Calculated properties

| Crystal | Space group | System | Functional | Remark | EA [eV] | observed |
|---|---|---|---|---|---|---|
| AlIn5N6 | No. 157 | (10-10) surface, 10.5 Å thick layer | HSE06@PBE | - | 4.69 | - |
| As2GaIn3Sb2 | No. 8 | (010) surface, 6.6 Å thick layer | r²SCAN | - | 4.43 | - |
| rutile GeO2 | P42/mnm | (100) surface, 11.1 Å film | GGA-PBEsol | - | 6.40 | - |
| PbSnO2 | P4/nmm | sheet, 1 layer | DFT-LDA | doubtful | 3.25 | - |
| AlBN2 | No. 156 | (11-20) surface, 7.1 Å thick layer | HSE | - | 2.16 | - |
| BeSTeZn | No. 8 | (010) surface, 5.8 Å thick layer | GGA-PBEsol | - | 4.17 | - |
| beta-InSe | - | 2D sheet, number of layers: 2 | WC | - | 4.67 | InSe (layered, R3m): electron affinity 4.45 eV (few layers) |
| Zn3S2Se | P3m1 | (11-20) surface, 3.9 Å film | PBE+D3(BJ) | - | 3.20 | - |